EuAu2Si2 (I4/mmm): calculated and measured properties

Volume. Calculations give 19.52 Å³/atom with DFT (PBE) and 19.21 Å³/atom with r2SCAN meta-GGA. In the lab it is 19.26 Å³/atom (diffraction) and 19.15 Å³/atom (diffraction).